Formula & Symmetry & Theory & Shear modulus G [GPa] & Young modulus [GPa] & lab value \\
\hline
monoclinic cupric oxide & - & r²SCAN+U & 29 & 80 & shear modulus = 47 GPa (polycrystal, measured elastic data extrapolated to full density), Young's modulus = 125 GPa (polycrystal, measured elastic data extrapolated to full density) \\
La-Ni-Ga compound La$_{2}$NiGa & No. 11 & r2SCAN meta-GGA & 17.4 & 47 & - \\
silver copper sulfide (AgCuS) & No. 63 & r²SCAN+rVV10 & 17 & 47 & - \\
CdMgP$_{4}$Si$_{2}$ & No. 82 & r2SCAN meta-GGA & 40 & 104 & - \\
CuNbO3F & P-1 & r2SCAN meta-GGA & 45 & 116 & - \\
HgSSeZn & No. 160 & r²SCAN+rVV10 & 20 & 54 & - \\
cadmium diarsenide (CdAs$_{2}$) & No. 98 & r²SCAN+rVV10 & 22 & 57 & - \\
copper niobium telluride (CuNbTe$_{2}$) & No. 11 & r²SCAN+rVV10 & 43 & 109 & - \\